At the MACE-MPA-0 (machine-learned potential) level, SrGeS3 [R32] shows a cell volume per atom of 24 Å3/atom.
According to r2SCAN meta-GGA, VTaO5 [P21/m] (at 4.5 gigapascals) has a cell volume per atom of 13 Å3/atom. As measured, VTaO5 (Pnma) at ambient pressure has a volume of 16.19 Å³/atom (diffraction).
At the PBE+D3 level, Pb2O3 [Cmcm] (uniaxial strain ε = +2% along [100]) (remark: doubtful) shows a harmonic mean of the directional hole effective masses of 1.350 m0.
At the DFT (PBEsol) level, PbNiS2 [P-3m1] shows a density of electronic states g(E) within roughly 0.2 eV on either side of the Fermi level of 0.554 states/eV per atom and an average Fermi velocity of 4.554 10⁵ m/s.
At the DFT-LDA level, Al2InAs3 [P3m1] (remark: without LO-TO splitting) shows a maximum zone-center phonon frequency (no LO-TO splitting) of 370 cm-1.
According to PBE+D3(BJ), InAlO3 [R32] (remark: doubtful: it includes the strain energy of another functional's geometry) has a formation energy of -2.4 eV/atom.
According to PET-OMat-S (machine-learned potential), ordered SnS0.2Se0.8 [R-3m] has a bulk modulus B0 of 49 GPa.
According to PBE0@PBE, KAsO2 [Pbcm] (-2% biaxial strain in the (100) plane) has a calculated band gap Eg of 5.7 eV.
According to SevenNet-l3i5+D3(BJ) (machine-learned potential), AlGaIn2S6 [R3] has an isotropic shear modulus μ (Hill approximation) of 21.17 GPa, a Hill-averaged Young's modulus of 58.56 GPa, a stiffness matrix element C11 of 138.4 GPa, a stiffness matrix element C12 of 83.28 GPa, a stiffness matrix element C13 of 50.31 GPa and a stiffness matrix element C33 of 117.3 GPa.
According to LAK, FeRhGe [P-62m] has a density of electronic states g(E) within roughly 0.2 eV on either side of the Fermi level of 0.490 states/eV per atom, a spin polarisation in the vicinity of the Fermi level of -64.76 % and a largest atomic spin magnetic moment of 3.133 μB.
According to DFT (PBEsol), Ga4PAs2Sb [Pmm2] has a bulk modulus B0 of 68 GPa.
According to DFT (PBE), Nb2CN [P4/mmm] (remark: without LO-TO splitting) has a maximum zone-center phonon frequency (no LO-TO splitting) of 533 cm-1.
At the PET-MAD-S 1.6 (machine-learned potential) level, SiGe7 [P-43m] shows a cell volume per atom of 23 Å3/atom.
According to DFT (PBE), AlGa6P7 [R3m] has a cell volume per atom of 21 Å3/atom.
According to DFT (PBE), Ge9Si [I-4m2] (remark: without LO-TO splitting) has a maximum zone-center phonon frequency (no LO-TO splitting) of 373 cm-1.
At the DFT (PBEsol) level, Mo2AlKO8 [P-3m1] (at 6 gigapascals) shows a cell volume per atom of 14 Å3/atom.